Calculated properties

Ga2Al2SiO8(001) [C2/m], thickness t = 7.4 Å by DFT (LDA) → conduction band minimum below the vacuum level 5.45 eV
KCu3S2 [C2/m] by DFT-PBEsol → cell volume per atom 17.2 Å³ per atom; vs experimental value: volume 18.23 Å³/atom (diffraction)
BaSrNiWO6 [F-43m], Cs substituting for Ba, 1 in 4 by DFT-PBEsol (remark: doubtful) → total spin magnetic moment of the cell 7.042 Bohr magnetons, highest spin moment of any atom 1.411 Bohr magnetons
ordered CoCuIn1.5Al1.5 [Pm] by LAK → mean density of states in a window of roughly ±0.4 eV centred on E_F 0.349 states/eV per atom
ordered PbZr0.5Ti0.5O3 [Pmm2], V_{O}^0 center (next to 1 Ti and 1 Zr), simulation box of 30 atoms by PBE0 → theoretical electronic gap between occupied and empty levels 2.396 eV
ordered WS0.5Se1.5 [C2/m], free-standing 2D crystal, 1-layer by optB88-vdW → effective mass of electrons 0.37 m_0
KTaO3 [R3m] by DFT-PBE → lattice constant a 5.700 Å, c 6.983 Å, density ρ 6.796 g/cm³; vs experimental value: KTaO3 (cubic perovskite, Pm-3m): density 7.022 g/cm³ (calculated from crystal structure)
RbSrCO3F(11-20) [P-6m2], thickness t = 5.3 Å by DFT-r2SCAN → specific surface energy 0.50 J m⁻²